Calculated properties

## Cs2O, (11-20) film, about 8 Å thick
HSE06@PBE results
CBM depth below vacuum: 1.26 eV

## GaSe, Te incorporated on the Se sublattice (TeSe) in a sheet, site fraction 1/18
r²SCAN results
remark: doubtful
CBM depth below vacuum: 3.64 eV

## HfZrO4 (Pmmn), (010) surface, 7.1 Å film
GGA-PBE results
CBM depth below vacuum: 2.43 eV

## CuInO2 (R3m), (11-20) surface, 3.4 Å film
r²SCAN results
CBM depth below vacuum: 4.17 eV

## In₂TeS, atomically thin sheet
GGA-PBEsol results
CBM depth below vacuum: 3.80 eV

## (100) In₃PAsSb surface (No. 44), slab thickness = 8.9 Å
r²SCAN results
CBM depth below vacuum: 3.97 eV

## Bi₄S₃Te₃ (No. 12), atomically thin sheet, N = 2 layers
r2SCAN+D4 results
CBM depth below vacuum: 4.72 eV

## (110) chalcopyrite MgSiAs₂ surface (No. 122), slab thickness = 8.4 Å
GGA-PBEsol results
CBM depth below vacuum: 4.35 eV

## (010) Cd₄S₃Se surface (No. 8), slab thickness = 8.5 Å
GGA-PBE results
CBM depth below vacuum: 4.28 eV

## ZrSe2, sheet
GGA-PBEsol results
CBM depth below vacuum: 5.20 eV

## beta-MgCl₂, atomically thin sheet, number of layers: 1
r2SCAN+D3(BJ) results
CBM depth below vacuum: 1.60 eV

## 3C-SiC (F-43m), (110) surface, 10.8 Å film, hydrogen-capped
HSE06@PBE results
CBM depth below vacuum: 2.95 eV

## Mg3Zn2HgO6 (C2), (100) surface, 4.9 Å film
r2SCAN+SOC results
CBM depth below vacuum: 4.15 eV

## LiInBr₂I₂ (No. 10), atomically thin sheet, N = 2 layers
PBE+D3(BJ) results
CBM depth below vacuum: 5.09 eV

## (010) Rb₂Cs₂Se₃S₃ surface (No. 8), slab thickness = 8.0 Å
LDA results
CBM depth below vacuum: 3.28 eV

## AlNbN₂Br₂ (No. 6), atomically thin sheet, N = 2 layers
PBE+D3(BJ) results
CBM depth below vacuum: 4.43 eV

## beta-InSe, atomically thin sheet, N = 2 layers
HSE06+D3(BJ)-ATM results
CBM depth below vacuum: 4.29 eV
experiment: InSe (layered, R3m): electron affinity = 4.45 eV (few layers)

## In2SeS, sheet, under -1.2% of biaxial strain in its plane
HSEsol results
remark: doubtful
CBM depth below vacuum: 4.10 eV

## (010) GaAl₃As₃Sb surface (No. 8), slab thickness = 6.1 Å
PBE0@PBE results
remark: doubtful: the step to a band edge, which was taken from another method's bands, may not hold here
CBM depth below vacuum: 4.50 eV

## ScInN₂, (100) slab, ~10 Å thick ({110} of the parent cubic lattice), outermost Sc replaced by Y
GGA-PBE results
CBM depth below vacuum: 2.90 eV

## alpha-Sb₂Te₃, atomically thin sheet, number of layers: 1
LDA results
CBM depth below vacuum: 4.44 eV

## BiSbSTe₂, atomically thin sheet
GGA-PBE results
remark: doubtful
CBM depth below vacuum: 3.96 eV

## (100) GaAl₄As₅ surface (No. 44), slab thickness = 8.1 Å
HSE06@PBE results
remark: doubtful: the k-points may have missed a band edge, or a crossing of bands
CBM depth below vacuum: 3.84 eV

## (11-20) ScCdInO₄ surface (No. 160), slab thickness = 8.5 Å
LDA results
CBM depth below vacuum: 4.16 eV